FeCo₂ (P3̄m1, No. 164) by PBEsol -> formation enthalpy 0.1 eV atom⁻¹
dhcp Pd (P6₃/mmc, No. 194) by PBEsol (remark: without LO-TO splitting) -> highest optical phonon frequency at Γ 230 cm-1
HfZrO₃Se (Pmm2, No. 25) by MACE-MPA-0+D3(BJ) (machine-learned potential) -> lowest optical phonon frequency at Γ (imaginary shown as negative) 73.22 cm-1
KNaH2S2 (Pm) by PBEsol -> calculated band-gap energy 2.8 eV
TaAg₃ (Pm3̄m, No. 221), -3% [111] uniaxial strain by PBE -> calculated band-gap energy 0.0 eV
BaFCl (F4̄3m, No. 216), at a pressure of 4 GPa by LDA -> lowest optical phonon frequency at Γ (imaginary shown as negative) 137.7 cm-1
Ba2ZrSnO6 (Fm-3m) by HSE06@PBE -> calculated band-gap energy 6.1 eV [experiment: BaZr0.5Sn0.5O3 (alloy, Pm-3m): band gap 4.2 eV (UV-vis diffuse reflectance at room temperature)]
InAlSb₂ (Cm, No. 8), +1% [010] uniaxial strain by MACE-MPA-0 (machine-learned potential) -> E_strain 0.306 meV per atom, uniaxial stress (+ tensile, − compressive) 0.374 GPa
SnSiO4 (P21/c), +2% uniaxial strain along [100] by PBEsol -> directional harmonic mean hole mass ⟨1/m_h*⟩⁻¹ 1.419 m₀, E_strain 2.740 meV per atom, uniaxial stress (+ tensile, − compressive) 4.712 GPa
Ta₂O₅ (Pmmn, No. 59), (100) in-plane biaxial strain of -1% by PBEsol -> atomic volume 14 Å³ per atom [experiment: unstrained Ta2O5 (Pmmm): volume 12.73 Å³/atom (diffraction)]
InGaSe2, sheet, +1.5% biaxial strain in its plane by PBE0@PBE (remark: doubtful) -> electron affinity 4.1 eV
In₂GaSb₃ (I4̄m2, No. 119) by PET-MAD-S 1.6 (machine-learned potential) -> compression modulus 44 GPa
Ba₂OS (R3̄m, No. 166) by WC -> calculated smallest direct gap 1.984 eV
PdZnPb₈ (C222, No. 21) by PBEsol (remark: doubtful: the k-mesh, or the interpolation on it, may be too coarse) -> DOS near E_F (about ±0.2 eV) 0.520 states/eV per atom
GeSi₄C₅ (P3m1, No. 156), (0001) in-plane biaxial strain of +1% by PBE+D3 -> directional harmonic mean hole mass ⟨1/m_h*⟩⁻¹ 0.591 m₀
NbW (P2₁/m, No. 11) by PBEsol -> DOS near E_F (about ±0.2 eV) 0.676 states/eV per atom